V3Nb6O11 in C2/m, no. 12, double counting: following, bands: r2scan, kelvin: 600, wavelength: 633
functional: r²SCAN+DMFT at 600 K with no U on the anions
reflectance at a wavelength of 633 nm from dynamical mean-field theory: 38 %
optical absorption coefficient α at λ = 633 nm (DMFT): 21.2 per μm
photon energy at which an insulator's DMFT absorption coefficient reaches 5 μm⁻¹: 1.4 eV
solar absorptance α_s of the 200 nm insulating film (DMFT): 75 %

Zn3Mn5O8 in R-3m
functional: r²SCAN+U
largest atom-resolved magnetic moment: 4.26 μ_B
net magnetization: 0.35 T
energy by which FM order is favored over the best competing order: -46 meV per magnetic atom

BeGeN2 in P-4m2, no. 115
functional: HSE06
calculated direct band gap: 4.36 eV
calculated band-gap energy (incl. SOC): 4.36 eV
expt.: BeGeN2 (Pmc21): band gap = 4.9 eV (powder, diffuse reflectance)

chalcopyrite InCuS2 in I-42d, no. 122, (102) surface plane
functional: r2SCAN
γ_surf: 0.6 J/m^2